r2SCAN gives Sr<sub>4</sub>Mg<sub>3</sub>Zn<sub>2</sub> in C2/m a volume of 33 Å³ per atom.
MACE-MPA-0 (machine-learned potential) predicts that TiFeIrGa in F-43m has a volume of 14 Å³ per atom.
r2SCAN gives CoPtCu<sub>3</sub> in Cm a volume of 12 Å³ per atom.
r2SCAN predicts that Ba<sub>2</sub>FeO<sub>2</sub>F<sub>2</sub> in I4/mmm has a volume of 16 Å³ per atom.
PBEsol predicts that Ga<sub>2</sub>AlAsTe<sub>2</sub>S in Cm has a volume of 26 Å³ per atom.
PET-OMAD-S (machine-learned potential) predicts that La<sub>3</sub>Pt<sub>4</sub>ZnCd<sub>3</sub> in Cm has a volume of 22 Å³ per atom.
r²SCAN+D3(BJ) gives Ti6Si2CF6 in P-31m a volume of 14 Å³ per atom.
SevenNet-l3i5 (machine-learned potential) gives W<sub>2</sub>S<sub>3</sub> in P2<sub>1</sub>/m a volume of 16 Å³ per atom.
PET-OMat-S (machine-learned potential) gives Zr<sub>2</sub>Sn<sub>2</sub>FeCo in P42<sub>1</sub>2 a volume of 18 Å³ per atom.
r2SCAN gives Zn2Cd2STe3 in Cmm2 a volume of 29 Å³ per atom.
PET-OMAD-S+D3(BJ) (machine-learned potential) gives Hf<sub>3</sub>Zr<sub>3</sub>S<sub>2</sub>Se<sub>10</sub> in Cm a volume of 22 Å³ per atom.
PBEsol gives Sr<sub>2</sub>MgSb<sub>2</sub> in Cmc2<sub>1</sub> a volume of 33 Å³ per atom.
r²SCAN+rVV10 predicts that ZrCoGe in Pnma has a volume of 15 Å³ per atom.
PET-OMat-S (machine-learned potential) gives Rh5Sn in C2/m a volume of 15 Å³ per atom.
r2SCAN predicts that Hf3ZrMo4Si4 in Pm has a volume of 17 Å³ per atom.
r2SCAN gives Sc5IrPt4 in P4/mmm a volume of 17 Å³ per atom.
BEEF-vdW gives YGa<sub>2</sub> in P6/mmm a volume of 21 Å³ per atom. Measurements on YGa2 (P6/mmm) find a volume of 21.05 Å³/atom (diffraction).
MACE-MPA-0 (machine-learned potential) predicts that Y<sub>2</sub>Hf<sub>2</sub>Ir<sub>3</sub> in R-3m has a volume of 21 Å³ per atom.
PBEsol gives CsAg2Br2Cl in Ama2 a volume of 32 Å³ per atom.
PBEsol gives MgZn<sub>5</sub>Ge<sub>3</sub>O<sub>12</sub> in P1 a volume of 13 Å³ per atom.
PET-OMat-S (machine-learned potential) gives rubidium copper trichloride in I4/mcm a volume of 26 Å³ per atom. In the lab, RbCuCl3 (Pbcn) shows a volume of 25.63 Å³/atom (diffraction).
PET-OMAD-S (machine-learned potential) gives Sc<sub>5</sub>Ir<sub>4</sub>Ga in P4/mmm a volume of 17 Å³ per atom.
r2SCAN gives Ti<sub>5</sub>WRu<sub>4</sub> in P4/mmm a volume of 15 Å³ per atom.
PET-OMAD-S (machine-learned potential) gives Sr2Ag2Ge in C2/c a volume of 25 Å³ per atom.